Computed values

Y2IrPd3Ga4 (space group P-4m2, tetragonal) by TM -> near-Fermi-level density of states (DOS, window half-width ≈ 0.4 eV) 0.554 states/eV per atom
Cu4In3Bi (space group Pmm2) by SG4 -> E_form 0.05 eV/atom
Nb3MoRu2, (010)-oriented slab, ~13 Å thick ({110} of the parent cubic lattice), outermost Ru replaced by Ir by DFT (LDA) -> near-Fermi-level density of states (DOS, window half-width ≈ 0.2 eV) 0.670 states/eV per atom
YScPt4Al2 (space group P-6m2, hexagonal), Ge at the Al position, sublattice concentration 1/8 by DFT-HSE06 -> near-Fermi-level density of states (DOS, window half-width ≈ 0.4 eV) 0.415 states/eV per atom
Mg2CdS2Se (space group Cmc21), (010) surface, 3.6 Å film by DFT (LDA) -> EA 3.54 eV
HfS2, Cl at the S position in a sheet, sublattice concentration 1/24 by DFT-PBEsol (remark: doubtful) -> WF 5.06 eV
Cs2Cd2SPo2 (space group C2/m, monoclinic), neutral interstitial S, 28-atom supercell, referenced to the pure elements by PET-MAD-S 1.6 (machine-learned potential) -> formation enthalpy 0.59 eV
FrLi2As, (010) film, about 14 Å thick (on the ordered crystal's own axes), with In for the outermost Li by DFT-HSE06 -> EA 2.98 eV
Au6Cu5In (space group P2/m, monoclinic), (0 0 1) facet, 19.9 Å thick film by vdW-DF3-opt2 -> WF 5.28 eV
Co4GaSe8 (space group F-43m, cubic), (0 0 1) facet, 5.0 Å thick film by DFT-PBEsol -> near-Fermi-level density of states (DOS, window half-width ≈ 0.2 eV) 0.823 states/eV per atom
V3W2Mo3 (space group Immm, orthorhombic), (1 0 0) facet, 7.7 Å thick film by DFT-r2SCAN -> WF 3.99 eV
GaSiO3 (space group P-31m, trigonal), (11-20) facet, 7.0 Å thick film by DFT-PBEsol -> EA 4.13 eV
LiFeO3 (space group Pnna, orthorhombic), (1 0 0) facet, 4.8 Å thick film by DFT-HSE06 (remark: not the ground state) -> IP 7.71 eV
CoPt3 (space group P4/mmm, tetragonal) by PET-OMat-S (machine-learned potential) -> mean atomic volume 14.5 Å³/atom [experimental value: CoPt3 (Pm-3m): volume = 14.06 Å³/atom (diffraction)]
TiNb12Al3 (space group Pmmm, orthorhombic), neutral Al-on-Nb antisite (site 4 of 5), 32-atom supercell, referenced to the pure elements by DFT-r2SCAN -> formation enthalpy -0.16 eV
CuAl2-type AgIn2, Zr at the In position, sublattice concentration 1/16 by MS0 -> near-Fermi-level density of states (DOS, window half-width ≈ 0.4 eV) 0.419 states/eV per atom
NbTi3O8 (space group C2/m, monoclinic) by HISS -> near-Fermi-level density of states (DOS, window half-width ≈ 0.4 eV) 0.367 states/eV per atom
TiPdNiAu (space group I-4m2), (100) surface, 9.6 Å film by MS-B86bl -> WF 4.35 eV
NiBiTe (space group Pmn21, orthorhombic), (1 0 0) facet, 11.9 Å thick film by DFT-HSE06 -> WF 4.66 eV
SrCuS2 (space group Cmcm), (001) surface, 9.0 Å film by DFT-HSE06 -> theoretical bandgap 1.55 eV
VAl2B2O7 (space group R32, rhombohedral), Hf at the vanadium position, sublattice concentration 1/4 by DFT-PBEsol -> total magnetization of the cell 10.93 μB, largest local spin magnetic moment μ_spin 2.391 μB
Zr6Ni2Si5Ge (space group P1, triclinic), two dopants in close proximity by DFT-r2SCAN -> near-Fermi-level density of states (DOS, window half-width ≈ 0.4 eV) 0.461 states/eV per atom
Fe3Sn7 (space group Im-3m), neutral C interstitial, 40-atom cell, Sn-rich by optB88-vdW (remark: doubtful: it includes the strain energy of another functional's geometry) -> formation enthalpy 2.76 eV
Ti5VGa6 (space group Immm, orthorhombic), (0 0 1) facet, 11.7 Å thick film by DFT-PBEsol -> surface formation energy 1.58 J m⁻²
BaVAs2O8 (space group C2/m, monoclinic) by DFT-PBEsol -> mean atomic volume 14.3 Å³/atom [experimental value: BaVAs2O8 (P21/c): volume = 13.99 Å³/atom (diffraction)]
Sc5Ga3N8 (space group P2/m, monoclinic) by evGW0@PBEsol -> theoretical maximum gap around the Fermi energy 2.255 eV, theoretical occupied-unoccupied gap 2.255 eV
TiPtSe3Te (space group P3m1, trigonal) by MS-B86bl -> near-Fermi-level density of states (DOS, window half-width ≈ 0.4 eV) 0.416 states/eV per atom
La6Ru6ZnCd2 (space group Immm) by PET-OMat-S (machine-learned potential) -> highest Γ-point phonon frequency of the simulation cell 169.9 1/cm, formation energy referenced to the Immm phases of La2Ru2Zn and La2Ru2Cd 4.859 meV atom⁻¹
MgLa4Zn3 (space group Pmmm), Hf substituting for La (next to 6 La, 2 Mg and 6 Zn), 1 in 16 by DFT-HSE06 -> near-Fermi-level density of states (DOS, window half-width ≈ 0.4 eV) 0.784 states/eV per atom
MgLaCd (space group Cmcm) by PET-OMat-S (machine-learned potential) -> Voigt–Reuss–Hill shear modulus 16.18 GPa, VRH Young's modulus 42.14 GPa, highest Γ-point phonon frequency of the simulation cell 216.4 1/cm, Poisson's ratio (Hill) 0.302, aggregate compressional wave velocity VP 3.175 km/s, transverse sound velocity vt of the polycrystalline aggregate 1.690 km/s
hexagonal Mn3Ge (space group P63/mmc, hexagonal) by DFT-PBEsol -> E_form -0.09 eV/atom
LaVO4 (space group I41/a, tetragonal), (0 0 1) facet, 5.9 Å thick film by HISS+SOC -> theoretical bandgap 5.72 eV [experimental value: bulk LaVO4 (monoclinic monazite, P21/c): band gap = 3.5 eV (powder)]